LDA predicts that ordered Mg₀.₂Cd₀.₈Te (I4̄m2) (remark: doubtful: it includes the strain energy of another functional's geometry) has a ΔHf of -0.46 eV atom⁻¹.
BLYP predicts that the (100) surface of PdNi2 (Immm) (6.6 Å film) has a vacuum work function of 3.93 eV.
EAM (force field) predicts that the (010) face of ordered W₀.₅Mo₀.₅ (Cmmm) (d_slab = 8.9 Å) has a surface energy γ of 2.36 J m-2.
GGA-PBE predicts that HfTiN2O (Cc) (remark: doubtful) has a harmonic mean of the directional hole effective masses of 1.687 m0.
GGA-PBEsol gives the (0001) surface of Ni3Sn-type LaAl3 (P63/mmc) (9.2 Å film) (remark: doubtful) a DOS within ~0.2 eV of EF of 0.557 states/eV per atom.
GGA-PBEsol predicts that the (001) surface of rock-salt MgS (Fm-3m) (7.8 Å film) has a CBM depth below vacuum of 2.91 eV.
As measured, HfOS (P213) has a = 5.682 Å (single crystal, X-ray diffraction). GGA-PBEsol predicts that HfOS (P213) has a cell length a of 5.629 angstrom.
Experiment gives ZrO2 (phase not stated) an electron affinity of 2.4 eV. PW91 gives the (100) surface of ZrO2 (P42/nmc) (3.6 Å film) a CBM depth below vacuum of 2.55 eV.
Experiment gives bulk ZnGeN2 (Pna21) a band gap of 3.2 eV. GGA-PBEsol predicts that the (010) face of ZnGeN₂ (P2₁/c) (d_slab = 15.9 Å) has a theoretical E_gap of 1.53 eV.
GGA-PBE predicts that the Au_Ru defect in ZrRuP (P31m) (1 out of 9) has a substitution energy of 1.40 eV.
GGA-PBEsol gives MgAg₂SiS₄ (I4̄) a cell length a of 5.605 angstrom and a lattice parameter c of 10.72 angstrom.
GGA-PBE gives ZrVB₄ (Immm) a DOS within ~0.4 eV of EF of 0.344 states/eV per atom.
MS2 gives the v_Ge⁰ defect (site 5 of 7) in Ge₇Si₅ (P3m1) (supercell of 48 atoms, under silicon-rich conditions) (remark: doubtful: it includes the strain energy of another functional's geometry) a formation enthalpy of 2.70 eV.
LDA predicts that the v_Cd⁰ defect (next to 3 S and 3 Se) in ordered CdSnS₀.₅Se₁.₅ (R3m) (32 atoms/cell) has an average nearest-neighbor outward relaxation at the defect site of 0.150 angstrom and a largest displacement magnitude among host-lattice atoms of 0.200 angstrom.
LDA gives Sc₂InN₃ (C2/m) a volume per atom of 11.4 Å³/atom.
GGA-PBE gives the (11-20) surface of wurtzite CdSe (P63mc) (8.6 Å film) (remark: doubtful: it includes the strain energy of another functional's geometry) a surface energy γ of 0.23 J m-2.
GGA-PBEsol gives the Sb_Zn⁰ defect in chalcopyrite ZnSnSb₂ (32 atoms/cell) a theoretical highest occupied to lowest unoccupied eigenvalue gap of 0.000 eV.
LDA predicts that the (101̄0) face of ordered Ge₀.₇₅Si₀.₂₅ (P6₃mc) (slab thickness 10.2 Å, H-passivated) has a theoretical E_gap of 0.71 eV.
GGA-PBEsol gives a (001) film of Sr2CuO4 (about 12 Å thick (on the ordered crystal's own axes), with Ba for the outermost Sr) (remark: doubtful) a DOS within ~0.2 eV of EF of 0.631 states/eV per atom.
GGA-PBE gives a (010) film of VNi₂ (t ≈ 7 Å, outermost V atoms replaced with Cr) a magnetic moment of 0.52 μB per atom.
PET-OMat-S (machine-learned potential) predicts that FeGeNi₄O₈ (F4̄3m) (remark: not the ground state) has a S-wave velocity of the polycrystalline material of 3.299 km s⁻¹ and an elastic Debye temperature θD of 505.6 K.
GGA-PBE predicts that the (112̄0) face of TlGaPAs (P3m1) (d_slab = 6.1 Å) has a VBM depth below vacuum of 5.14 eV.
LDA predicts that the v_Sn⁰ defect in SnGe₂ (P3̄m1) (supercell of 24 atoms, under germanium-rich conditions) has a formation enthalpy of 2.72 eV.
Experiment gives AlN (F-43m) a smallest direct gap of 5.93 eV (film, spectroscopic ellipsometry). SCAN gives AlN (F4̄3m) a theoretical minimum direct band gap of 4.601 eV.